Q: What does DFT (r2SCAN) give for Cs12P4O3Se5S8 (space group P1)?
A: The volume per atom is 34 A^3/atom.

Task: estimate the DFT (r2SCAN) result for MoZn2O5 (space group C2/m).
Answer: volume per atom 14 A^3/atom

In the lab, TeO3 (R-3c) shows a volume of 11.27 Å³/atom (diffraction).
Task: estimate the DFT (r2SCAN) result for tellurium trioxide (space group Fd-3m).
Answer: volume per atom 16 A^3/atom

Task: estimate the DFT (r2SCAN) result for Cu4PtY (space group F-43m).
Answer: volume per atom 14 A^3/atom

Q: What does r²SCAN+rVV10 give for BiSrCs (space group Pnma)?
A: The volume per atom is 45 A^3/atom.

Q: What does DFT (r2SCAN) give for Al3Zn5Cu2Ni8Ta2 (space group R-3m)?
A: The volume per atom is 12 A^3/atom.

Q: What does r²SCAN+rVV10 give for RuSiO5 (space group C2/c)?
A: The volume per atom is 12 A^3/atom.

Task: estimate the r²SCAN+rVV10 result for MoAu3P2 (space group P3).
Answer: volume per atom 17 A^3/atom

Task: estimate the DFT (r2SCAN) result for NiCu3 (space group Cmmm).
Answer: volume per atom 11 A^3/atom

Task: estimate the DFT (r2SCAN) result for CuNi2Mo (space group Pmmn).
Answer: volume per atom 12 A^3/atom

Q: What does DFT (r2SCAN) give for Au3YO3 (space group P21/m)?
A: The volume per atom is 15 A^3/atom.

Q: What does DFT (r2SCAN) give for Ga7C (space group P21/c)?
A: The volume per atom is 19 A^3/atom.

Q: What does DFT (r2SCAN) give for Fe8SiB15 (space group P1) (without spin polarization)?
A: The volume per atom is 7 A^3/atom.

Q: What does DFT (r2SCAN) give for SnMn3C (space group Pm-3m)?
A: The volume per atom is 14 A^3/atom.

Task: estimate the r²SCAN+U result for Cu2Ni2O5 (space group P3m1).
Answer: volume per atom 10 A^3/atom

In experiments on SnSe (Fm-3m), the volume is 27.27 Å³/atom (diffraction).
Q: What does vdW-DF3-opt2 give for orthorhombic tin(II) selenide (space group Pnma)?
A: The volume per atom is 27 A^3/atom.

Task: estimate the r²SCAN+U result for WMoO4 (space group Pmc21).
Answer: volume per atom 13 A^3/atom

Q: What does r²SCAN+rVV10 give for zinc-blende BeS (space group F-43m)?
A: The volume per atom is 14 A^3/atom.

Task: estimate the r²SCAN+rVV10 result for Co2TaAs3 (space group P-6m2) (without spin polarization).
Answer: volume per atom 15 A^3/atom

Q: What does r²SCAN+rVV10 give for WMn2Cu2Te6 (space group P-421m)?
A: The volume per atom is 28 A^3/atom.

Q: What does r²SCAN+rVV10 give for Sn2GeO4 (space group P21)?
A: The volume per atom is 13 A^3/atom.

In experiments on SiO2 (P3221), the volume is 12.57 Å³/atom (diffraction).
Task: estimate the DFT (r2SCAN) result for silicon dioxide (space group C2/m).
Answer: volume per atom 12 A^3/atom

Task: estimate the DFT (r2SCAN) result for Ba2CaMgSi2 (space group Pmc21).
Answer: volume per atom 30 A^3/atom

Q: What does DFT (r2SCAN) give for TiFe2Ga4 (space group I4/mmm)?
A: The volume per atom is 16 A^3/atom.

Task: estimate the r²SCAN+U result for CrAuF3 (space group P1).
Answer: volume per atom 13 A^3/atom

Task: estimate the r²SCAN+rVV10 result for Ir2CoS5 (space group P21/m).
Answer: volume per atom 16 A^3/atom

Q: What does r²SCAN+U give for Ge3MoO6 (space group C2221)?
A: The volume per atom is 15 A^3/atom.

Q: What does DFT (r2SCAN) give for GaMnLa (space group P4/nmm)?
A: The volume per atom is 24 A^3/atom.

Q: What does DFT (r2SCAN) give for Ti2GeWN6 (space group Ibca)?
A: The volume per atom is 11 A^3/atom.

When FeAl (Pm-3m) is measured, the volume is 12.32 Å³/atom (diffraction).
Task: estimate the DFT (r2SCAN) result for iron monoaluminide (space group P4/mmm).
Answer: volume per atom 13 A^3/atom

Q: What does DFT (r2SCAN) give for Hf3AlN5 (space group R-3m)?
A: The volume per atom is 12 A^3/atom.

Task: estimate the r²SCAN+U result for CrMnSiO4 (space group Pnma).
Answer: volume per atom 11 A^3/atom